{"formula": "Cu2SnO4", "sg": "C2/m, No. 12", "case": "using the Cd2SnO4 cell parameters", "xc": "PBEsol", "calculated band gap [eV]": 0.0}
{"formula": "H4MnAs3NS6", "sg": "R3, No. 146", "case": "+2.25% equibiaxial strain in (0001), other strain components zero", "observed": "unstrained H4MnAs3NS6 (R3): band gap = 2.08 eV (optical absorption edge)", "xc": "HSE06", "calculated band gap [eV]": 3.1}